formula	space group	case	functional	remark	result	measured
orthorhombic Li2MgF4	Cmmm, #65	-	HSE06	-	computed smallest direct gap 10.13 eV	-
orthorhombic Sr2BiPO6	Cmc21, #36	-	PBEsol	-	computed smallest direct gap 3.274 eV	-
monoclinic C4H9PO4S	Pc, #7	-	HSE03	-	computed smallest direct gap 5.193 eV	-
triclinic C7H9NO2S	P1, #1	-	TASK	-	computed smallest direct gap 4.896 eV	-
ZnInAsTe	R3m	-	HSE06	-	computed smallest direct gap 0.965 eV	-
orthorhombic InAlAsSb	Pmc21, #26	-	r²SCANh	-	computed smallest direct gap 1.103 eV	-
triclinic Cs2SnPbSe6	P1, #1	+2% biaxial strain in the (001) plane, other dimensions held	r2SCAN	-	computed smallest direct gap 0.773 eV	-
cubic perovskite rubidium calcium hydride	-	+2.4% biaxial strain in the (001) plane, other dimensions held	AK13	-	computed smallest direct gap 6.025 eV	-
trigonal Hf4SnS9Se	P3m1, #156	at 4 GPa	PBEsol0	-	computed smallest direct gap 2.837 eV	-
VPO5	C2/c	-	PBEsol	-	computed smallest direct gap 1.303 eV	-
trigonal Mg6S2SeTe3	P3m1, #156	-	r²SCANh	-	computed smallest direct gap 2.672 eV	-
triclinic C4H10Se	P1, #1	-	DD-r²SCANH	-	computed smallest direct gap 6.454 eV	-
rhombohedral CsClF2	R-3m, #166	-	PBEsol	-	computed smallest direct gap 3.675 eV	-
orthorhombic La2SeO5	Aem2, #39	-	rVV10	-	computed smallest direct gap 3.106 eV	-
monoclinic BiSbSe3	C2/m, #12	-	GW (G₀W₀@HSE06)	-	computed smallest direct gap 1.210 eV	-
monoclinic PtI2Br	C2/c, #15	-1% biaxial strain in the (001) plane	r²SCAN0	-	computed smallest direct gap 1.834 eV	-
AgSO3	P21/m	-	evGW0@PBEsol	-	computed smallest direct gap 3.165 eV	-
trigonal CdHg3Zn4Se8	P3m1, #156	-	HSE06	-	computed smallest direct gap 0.728 eV	-
trigonal GaAl5P5N	P3m1, #156	-	HSE06	-	computed smallest direct gap 1.409 eV	-
rhombohedral Sn2BiNbO6	R3, #146	+4.5% uniaxial strain along [11-20]	LC-ωPBE	-	computed smallest direct gap 7.873 eV	-
tetragonal Sc2VPO8	I-4m2, #119	at 6 GPa	HSE06	-	computed smallest direct gap 4.584 eV	ScV0.5P0.5O4 (alloy, I41/amd) at ambient pressure: band gap = 3.46 eV (295 K, diffuse reflectance)
tetragonal CaSrZr2O6	I-42m, #121	at 4 GPa	HSE06	-	computed smallest direct gap 5.437 eV	-
tetragonal KHgPS4	I-4, #82	-	r²SCANh	-	computed smallest direct gap 3.380 eV	-
4H-germanium carbide	-	-3% uniaxial strain along [0001]	evGW@r²SCAN	-	computed smallest direct gap 4.092 eV	-
alpha-N	Pa-3	at 4 GPa	LDA	-	computed smallest direct gap 6.488 eV	N2 (Pa-3): optical gap = 8.5 eV (film, 6 K, VUV absorption)
NaBaAgHfS4	P-42c	-	LDA	-	computed smallest direct gap 1.445 eV	-
monoclinic SbSe2	C2/m, #12	+2% biaxial strain in the (001) plane	evGW0@PBEsol	-	computed smallest direct gap 1.227 eV	-
trigonal Ga7AlSe5S3	P3m1, #156	+0.75% biaxial strain in the (0001) plane	HSE06+D3	-	computed smallest direct gap 2.102 eV; energy relative to the unstrained cell 0.926 meV/atom; mean in-plane stress, positive in tension 0.950 GPa	-
tetragonal Al2SnSe	I-42d, #122	at 4 GPa	HSE06	-	computed smallest direct gap 1.846 eV	-
Sn4GeS4Se6	P3m1	+1.2% uniaxial strain along [0001]	r²SCAN+D3(BJ)	-	computed smallest direct gap 0.692 eV	-
rhombohedral Mg2YSbO6	R3, #146	-	HSE06	-	computed smallest direct gap 5.567 eV	-
Mg2PbZnTe4	Cm	-	vdW-DF-cx	doubtful: this method may have relaxed the cell to another structure than the given one	computed smallest direct gap 1.434 eV	-